Sn3Sr (space group Pm-3m, no. 221)
functional: SCAN
remark: doubtful
density of states within about 0.4 eV of the Fermi level: 0.466 states/eV per atom

IrMn3, (0001) thin film, approx. thickness 8 Å, Mg instead of the outermost Mn
functional: PBE
mean distance to the nearest neighbour: 2.464 Å
height between the outermost atoms: 7.015 Å
distance from a replaced site to the nearest atom of the rest of the film: 2.668 Å

face-centered cubic Pd, (111) facet, d_slab = 6.7 Å
functional: PBEsol
surface energy: 1.71 J/m²
lab value: Pd (fcc, Fm-3m): mean surface energy 2.1 J/m²

C2HfZr (space group P4/mmm, no. 123), (110) facet, d_slab = 6.9 Å
functional: PET-OMAD-S (machine-learned potential)
surface energy: 1.87 J/m²

zinc blende GaP
functional: PBE
volume: 20.8 Å³ per atom
lab value: volume 20.24 Å³/atom (diffraction)

CaHfIrZn (space group F-43m, no. 216), neutral Ir_Zn, relative to the pure elements, supercell of 32 atoms
functional: PET-MAD-S 1.6 (machine-learned potential)
formation energy: -1.52 eV

NTaZr (space group P4/nmm, no. 129), (100) facet, d_slab = 4.6 Å
functional: PBE
remark: doubtful: it includes the strain energy of another functional's geometry
surface energy: 2.18 J/m²

rock-salt YSe (space group Fm-3m), (001) surface, 14.2 Å film
functional: r²SCAN
work function: 2.62 eV

monoclinic NbO4Y, (110) facet, d_slab = 14.4 Å
functional: MACE-MPA-0 (machine-learned potential)
surface energy: 1.08 J/m²

Sb2SeTe2 (space group R3m, no. 160), 2D sheet, 2 ML
functional: PBE+D3(BJ)
remark: doubtful
ionization potential: 5.27 eV

GaInSSe (space group P3m1, no. 156), 2D sheet, layer number N = 1
functional: HSE06@PBE
ionization potential: 6.39 eV

LaCu3Ni2 (space group Cmmm)
functional: LDA
volume: 14.1 Å³ per atom

GaAlPAs (space group Pmm2), neutral As vacancy, 32-atom cell, from the pure elements
functional: MACE-MPA-0 (machine-learned potential)
formation energy: 2.96 eV

AlB2N3 (space group Cmc2_1, no. 36)
functional: HSE06@PBE
calculated band gap: 6.29 eV

C3Hf8N5 (space group P-1, no. 2), neutral V_Hf (site 2 of 4), relative to the pure elements, supercell of 32 atoms
functional: r²SCAN
formation energy: 4.91 eV

BeCdSeTe (space group P3m1, no. 156), (11-20) facet, d_slab = 10.4 Å
functional: PBE0@PBE
electron affinity: 3.30 eV